{"formula": "orthorhombic chromium(III) oxychloride", "sg": "Pmmn, no. 59", "experimental value": "formation enthalpy = -566.47 kJ/mol (298 K)", "xc": "revPBE+D3", "ΔHf [eV/atom]": -1.55}
{"formula": "spinel zinc gallate", "sg": "Fd-3m, no. 227", "experimental value": "bulk modulus = 233 GPa (spinel)", "xc": "optB88-vdW", "compression modulus [GPa]": 176}
{"formula": "kagome Fe3Sn2", "sg": "R-3m, no. 166", "experimental value": "a = 5.344, c = 19.845 Å (rhombohedral)", "xc": "PBE+D3", "a-axis length [angstrom]": 5.271, "cell parameter along the c axis [angstrom]": 19.494}
{"formula": "β-strontium cyanamide", "sg": "R-3m, no. 166", "xc": "r²SCAN+rVV10", "theoretical band-gap energy [eV]": 3.46}
{"formula": "aragonite calcium carbonate", "experimental value": "a = 5.742, b = 4.961, c = 7.97 Å (diffraction, on the paper's own axes)", "xc": "revPBE+D3", "a-axis length [angstrom]": 5.740, "b-axis lattice constant [angstrom]": 4.997, "cell parameter along the c axis [angstrom]": 7.971}
{"formula": "PbVO2(SeO3)F", "sg": "Pbca", "xc": "r²SCAN+rVV10, corrected for spin-orbit coupling", "ΔHf [eV/atom]": -1.85}
{"formula": "monoclinic rhodium silicide", "sg": "P21/c, no. 14", "experimental value": "a = 4.588, b = 4.568, c = 5.535 Å (on the paper's own axes)", "xc": "HSE06+D3", "a-axis length [angstrom]": 4.524, "b-axis lattice constant [angstrom]": 4.522, "cell parameter along the c axis [angstrom]": 5.421, "β [degrees]": 116.90}
{"formula": "HfAu", "sg": "P4/nmm", "xc": "BEEF-vdW", "ΔHf [eV/atom]": -0.49}
{"formula": "hexagonal Ti2CS", "sg": "P63/mmc, no. 194", "experimental value": "bulk modulus = 145 GPa (sound velocities)", "xc": "HSEsol", "compression modulus [GPa]": 211}
{"formula": "alpha-zirconium", "sg": "P63/mmc, no. 194", "experimental value": "shear modulus = 36 GPa (α (hcp)), Young's modulus = 94.5 GPa (hcp, average), Poisson's ratio = 0.33 (298 K, crystal bar), C11 = 143.4 GPa (hcp, single crystal, 298 K), C12 = 72.8 GPa (single crystal, ultrasonic), C13 = 65.3 GPa (single crystal, ultrasonic)", "xc": "HSEsol", "isotropic shear modulus [GPa]": 51.9, "polycrystalline elastic modulus E [GPa]": 133, "orientation-averaged Poisson's ratio": 0.285, "c11 [GPa]": 176, "c12 [GPa]": 64.2, "c13 [GPa]": 65.8}
{"formula": "åkermanite (dicalcium magnesium disilicate)", "experimental value": "C33 = 151 GPa (295 K, piezoelectric resonance), C44 = 30 GPa (295 K, piezoelectric resonance), C66 = 54 GPa (295 K, piezoelectric resonance)", "xc": "optB88-vdW", "c33 [GPa]": 160, "c44 [GPa]": 28.2, "c66 [GPa]": 60.3}
{"formula": "monoclinic K2CuGa3Se6", "sg": "C2/c, no. 15", "xc": "r²SCAN+rVV10", "cohesion energy [eV/atom]": 3.55}
{"formula": "alpha-bismuth niobate", "xc": "r2SCAN", "high-frequency dielectric constant ε∞": 5.52}
{"formula": "L12 FePt3", "sg": "Pm-3m, no. 221", "experimental value": "formation enthalpy = -82.78 kJ/mol (high-temperature direct synthesis calorimetry)", "xc": "PET-OMATPES (a learned potential that was trained on r²SCAN), at its own relaxed structure and not DFT's", "ΔHf [eV/atom]": -0.29}
{"formula": "CdCl2", "sg": "R-3m", "experimental value": "volume = 24.94 Å³/atom (diffraction)", "xc": "r²SCAN+D3", "cell volume per atom [A^3/atom]": 24.8}
{"formula": "B2 TiCo", "sg": "Pm-3m, no. 221", "xc": "HSE06+D3", "net magnetic moment μ [μB per atom]": 0.43}
{"formula": "ZrI3", "sg": "Pmmn", "experimental value": "ZrI3 (phase not stated): formation enthalpy = -397.48 kJ/mol, or -1.0299 eV/atom (298 K)", "xc": "r²SCAN+rVV10", "ΔHf [eV/atom]": -1.11}
{"formula": "tetragonal Heusler Rh2FeSn", "experimental value": "a = 4.15, c = 6.91 Å", "xc": "LAK", "a-axis length [angstrom]": 4.217, "cell parameter along the c axis [angstrom]": 7.086}
{"formula": "cubic calcium hexaboride", "sg": "Pm-3m, no. 221", "experimental value": "volume = 10.17 Å³/atom (diffraction)", "xc": "r²SCAN+D4", "cell volume per atom [A^3/atom]": 10.0}
{"formula": "triclinic CsCuS6", "sg": "P-1, no. 2", "experimental value": "volume = 25.24 Å³/atom (diffraction)", "xc": "r²SCAN+D3", "cell volume per atom [A^3/atom]": 24.9}
{"formula": "CaCl2-type calcium bromide", "experimental value": "volume = 32.74 Å³/atom (diffraction)", "xc": "r2SCAN", "cell volume per atom [A^3/atom]": 33.0}
{"formula": "orthorhombic Th2Se5", "sg": "Pbcn, no. 60", "experimental value": "volume = 24.07 Å³/atom (diffraction)", "xc": "OFR2", "cell volume per atom [A^3/atom]": 23.8}
{"formula": "CsGdCdSe3", "sg": "Cmcm", "experimental value": "band gap = 2.6 eV (single crystal, (010) face)", "xc": "r2SCAN", "theoretical band-gap energy [eV]": 2.52}
{"formula": "orthorhombic Gd211", "sg": "Pnma, no. 62", "xc": "r²SCANh", "theoretical Eg^dir [eV]": 3.01}
{"formula": "tetragonal Nb5Ge3", "sg": "I4/mcm, no. 140", "xc": "HSE06", "ΔHf [eV/atom]": -0.61}
{"formula": "scheelite-type strontium molybdate", "xc": "revPBE", "ω_max(Γ) with LO-TO splitting [cm⁻¹]": 875}
{"formula": "corundum-type V2O3", "sg": "R-3c", "experimental value": "volume = 9.88 Å³/atom (diffraction)", "xc": "revPBE+D3", "cell volume per atom [A^3/atom]": 9.6}
{"formula": "Sc5Pb3", "sg": "P63/mcm", "xc": "rev-vdW-DF2", "net magnetic moment μ [μB per atom]": 0.00}
{"formula": "monoclinic Nb3Se5Cl7", "sg": "P21/m, no. 11", "case": "structure relaxed with r2SCAN+rVV10", "experimental value": "band gap = 1.49 eV (monoclinic, 300 K)", "xc": "LC-ωPBE", "theoretical band-gap energy [eV]": 6.99}
{"formula": "sursassite Mn2Al3Si3O11(OH)3", "xc": "r²SCAN+rVV10", "Mn spin magnetic moment ms [Bohr magnetons]": 4.23}
{"formula": "sphalerite zinc selenide", "experimental value": "shear modulus = 29.1 GPa, Young's modulus = 67 GPa (polycrystal, standard CVD), Poisson's ratio = 0.28 (zinc blende), C11 = 82.6 GPa (cubic), C12 = 48.8 GPa (298 K)", "xc": "BEEF-vdW", "isotropic shear modulus [GPa]": 26.2, "polycrystalline elastic modulus E [GPa]": 67.5, "orientation-averaged Poisson's ratio": 0.287, "c11 [GPa]": 74.7, "c12 [GPa]": 41.8, "c13 [GPa]": 41.8}
{"formula": "monoclinic nickel tungstate", "experimental value": "highest zone-centre phonon = 892 cm⁻¹ (monoclinic wolframite, single crystal, 300 K, polarized Raman scattering)", "xc": "revTPSS", "remark": "without LO-TO splitting", "highest phonon wavenumber at q = 0 (without LO–TO splitting) [cm⁻¹]": 841}